MgSiO3 post-perovskite (space group Cmcm), +1.12% shear strain between [010] and [100] by HSE06 -> calculated band gap 7.10 eV; vs expt.: unstrained MgSiO3 (enstatite, Pbca): band gap 8.8 eV (300 K, normal-incidence specular reflectance)
zinc-blende ZnSe (space group F-43m), +4.5% uniaxial strain along [110] by HSEsol -> calculated smallest direct gap 2.079 eV; vs expt.: unstrained ZnSe (sphalerite, F-43m): band gap 2.58 eV (at Γ)
ZrS₂ (space group P6₃mc), +3% strain along the [112̄0] axis, no transverse cell relaxation by HISS -> calculated smallest direct gap 2.819 eV
AgGaSe₂ (space group P4̄m2), uniaxial [110] strain of +1.6% by GW (G0W0 from r2SCAN) -> calculated smallest direct gap 0.802 eV; vs expt.: unstrained AgGaSe2 (I-42d): band gap 1.83 eV (direct)
RhTaO4 (space group I41md) by r²SCAN (remark: without LO-TO splitting) -> highest zone-center phonon 837 cm⁻¹
CuAu-I-type MnPd, uniaxial [001] strain of +3% by r²SCAN -> lattice constant a 2.855 Å, lattice constant c 3.665 Å, density 8.971 g/cm³, mean distance to the nearest neighbour 2.726 Å, shortest distance from Pd to its first shell of neighbours 2.726 Å, longest distance from Pd to its first shell of neighbours 2.855 Å; vs expt.: unstrained MnPd (P4/mmm): a = 2.877, c = 3.585 Å (diffraction)
Mo₃IrCuAl₃ (space group P3m1) by TM -> volume 15.5 Å³ per atom
NaPbSb (space group P4/nmm) by LDA -> volume 31.8 Å³ per atom